At the HSE06@PBE level, AlIn3As4 in No. 8 (-0.5% (001) biaxial strain) shows a calculated smallest valence-to-conduction band gap at the same k-point of 0.875 eV.
According to GGA-PBE, Pb4SSe3 in No. 74 (remark: doubtful: the gap is so narrow that the bands may be inverted) has a CBM effective mass of 0.12 mₑ.
At the GW (G0W0@PBE) level, cubic HfO2 in Fm-3m shows a calculated smallest valence-to-conduction band gap at the same k-point of 5.185 eV. In experiments on HfO2 (phase not stated), the smallest direct gap is 5.9 eV.
According to PET-OMat-S (machine-learned potential), Bi2RuFeO6 in R3 has a bulk modulus B0 of 104 GPa.
At the r²SCAN level, ScGe2SbTe5 in P3m1 shows a CBM effective mass of 0.20 mₑ.
At the r²SCAN level, Ba4Ti3O10 in Cmce (at 3 GPa) shows a lattice parameter a of 5.631 Å, a unit-cell edge length b of 5.632 Å, a unit cell dimension c of 29.11 Å, a ρ of 6.137 g cm⁻³, an average nearest-neighbor distance of 2.148 Å and a shortest Ba nearest-neighbour distance of 2.728 Å.
At the PET-OMAD-S (machine-learned potential) level, TaHfC2 in No. 123 (at p = 20 GPa) shows a V/N of 10.8 Å³/atom.
At the GGA-PBEsol level, LiCs2SbCl6 in No. 225 (at p = 4 GPa) shows a lattice parameter a of 9.983 Å, a ρ of 4.054 g cm⁻³, an average nearest-neighbor distance of 2.652 Å and a ⟨dNN⟩ (Sb site, 6-fold coordination) of 2.581 Å.
At the r²SCAN level, BaSr2Nb3O9 in P4/mmm (+1.6% biaxial strain in the (110) plane) (remark: doubtful) shows a strain energy per atom of 6.081 meV per atom.
According to LAK, Ti2CO in R-3m (-2% biaxial strain in the (11-20) plane) has a DOS within ~0.2 eV of EF of 0.373 states/eV per atom.
According to GGA-PBEsol, Al2Ga3N5 in No. 44 has a lattice parameter a of 3.148 Å, a unit-cell edge length b of 15.74 Å, a unit cell dimension c of 4.440 Å, a ρ of 5.028 g cm⁻³ and an average nearest-neighbor distance of 1.908 Å.
According to r²SCAN, wurtzite cadmium oxide in No. 186 has a lowest zone-center optical phonon frequency (negative if imaginary) of 57.83 cm⁻¹.
According to DFT-LDA, a sheet of W2Mo2STe7 (+0.75% biaxial strain in its plane) has a DOS within ~0.2 eV of EF of 0.313 states/eV per atom.
At the GGA-PBE level, CuPt in No. 166 shows a lattice parameter a of 2.721 Å, a unit cell dimension c of 26.25 Å, a ρ of 15.31 g cm⁻³ and an average nearest-neighbor distance of 2.599 Å. Measurements on CuPt (hongshiite, R-3m) find a density of 15.75 g/cm³.
According to PET-MAD-S 1.6 (machine-learned potential), Ge4Sb2BrI in No. 8 has a V/N of 27.9 Å³/atom.
At the HSE level, MgGeO3 in R32 (+1.2% biaxial strain in the (0001) plane) shows a calculated energy gap of 4.62 eV. Measurements on unstrained MgGeO3 (Pbca) find an optical gap of 5.68 eV (polycrystal, 295 K, diffuse reflectance).